HSE06 predicts that PtNi$_{8}$ [I4/mmm] has a computed bandgap energy of 0.00 eV.
HSE06+D3(BJ) gives Ga$_{4}$TeS$_{3}$ [C2/m] (ordering with P1 symmetry, 50% of pairs unlike) a computed bandgap energy of 1.87 eV.
PBEsol+D3 gives Al$_{2}$Te$_{3}$ [Imm2] a computed bandgap energy of 0.76 eV. Experimentally, Al2Te3 (phase not stated) has a band gap of 2.4 eV.
optB88-vdW predicts that Hf4TiMo [Amm2] (at 4 GPa) has a computed bandgap energy of 0.00 eV.
r²SCAN gives Mg2AgAlS4 [Ama2] a computed bandgap energy of 1.97 eV.
SCAN0 predicts that MgPb$_{3}$TeS$_{2}$Se [P1] (under 1.5 GPa) has a computed bandgap energy of 1.66 eV.
LDA predicts that C$_{6}$H$_{8}$N$_{10}$O$_{10}$ [P$\bar{1}$] (under biaxial strain of +1.6% in the (010) plane, other dimensions fixed) has a computed bandgap energy of 2.54 eV.
LDA predicts that K2NiF4-type Ca$_{2}$GeO$_{4}$ has a computed bandgap energy of 3.39 eV.
HSE06 predicts that Sr$_{4}$Ti$_{4}$O$_{11}$ [Amm2] has a computed bandgap energy of 0.00 eV.
HSE12 predicts that Ba2BiTaO6 [R-3] (+2.4% shear strain between [1-100] and [0001]) has a computed bandgap energy of 3.89 eV. Experiment gives Ba2BiTaO6 (R-3) a band gap of 3.2 eV (film, 40 nm, optical absorption).
HSE06 gives CuAgCdGeSe$_{2}$Te$_{2}$ [P1] a computed bandgap energy of 0.67 eV.
B1WC predicts that Sn$_{2}$N$_{2}$BrI [Pmm2] has a computed bandgap energy of 1.51 eV.
vdW-DF2 gives Nb15Sn [Pm-3m] a computed bandgap energy of 0.00 eV.
r²SCAN predicts that Pb$_{2}$CdHgSe$_{4}$ [P3m1] has a computed bandgap energy of 0.77 eV.
HSE06 gives TiV$_{2}$Mo [Fm$\bar{3}$m] a computed bandgap energy of 0.00 eV.
HSE06 gives InWN$_{3}$ [Pmc2$_{1}$] (using the YWN$_{3}$ cell parameters) a computed bandgap energy of 1.43 eV.
PBEsol+D3(BJ) gives LiAgB$_{2}$S$_{4}$ [I$\bar{4}$] (under +2.25% shear between [110] and [001]) a computed bandgap energy of 2.02 eV.
PBEsol+D3(BJ) gives PbGeAl$_{2}$F$_{10}$ [C2] a computed bandgap energy of 4.78 eV.
HSE06+D3 predicts that C$_{8}$H$_{4}$N$_{2}$Se$_{2}$ [P2$_{1}$/c] (under 1.5 GPa) has a computed bandgap energy of 3.57 eV.
GW (G0W0@PBE) predicts that ScGaAl$_{2}$O$_{6}$ [P$\bar{3}$m1] has a computed bandgap energy of 5.43 eV.
HSE06 gives CaSn$_{2}$ [R$\bar{3}$m] a computed bandgap energy of 0.00 eV.
HSE12s gives Co$_{4}$RhNiAl$_{6}$ [Imm2] (uniaxially strained by +1% along [001], zero transverse strain) a computed bandgap energy of 0.00 eV.
HSE06 gives Rb$_{2}$Pb$_{3}$Te$_{5}$ [C2/m] a computed bandgap energy of 0.28 eV.
LDA predicts that Sb$_{2}$Sc$_{2}$Se$_{3}$Te$_{3}$ [R3m] (-1.5% equibiaxial strain in (0001)) has a computed bandgap energy of 0.23 eV.
rev-vdW-DF2 predicts that Sb2SSeTe [No. 12] (-2% biaxial strain in the (100) plane) has a computed bandgap energy of 0.00 eV.
HSE06 gives Pt$_{7}$NiGe$_{4}$ [C2/m] (using the Co$_{7}$NiGe$_{4}$ cell parameters) (remark: doubtful: it relaxed to a cell whose proportions differ from the given one's by over 8%) a computed bandgap energy of 0.00 eV.
DSH gives KHS [Pmm2] a computed bandgap energy of 5.41 eV.
HSE06 gives Sn$_{2}$MgO$_{3}$ [Pmn2$_{1}$] (-1% equibiaxial strain in (001)) a computed bandgap energy of 1.89 eV.
HSE06 gives Be$_{2}$CuGaTe$_{4}$ [I$\bar{4}$2m] a computed bandgap energy of 1.65 eV.
LDA gives NiAgSn$_{2}$ [P2$_{1}$/m] a computed bandgap energy of 0.00 eV.
HSE06 predicts that cubic ZnTe (under +2.4% shear between [110] and [001]) has a computed bandgap energy of 2.07 eV. Experiment gives unstrained ZnTe (cubic, F-43m) a band gap of 2.2 eV (298 K).
LDA gives Zr$_{2}$IrNi$_{3}$Si$_{4}$ [P$\bar{4}$m2] (+0.5% equibiaxial strain in (001)) a computed bandgap energy of 0.00 eV.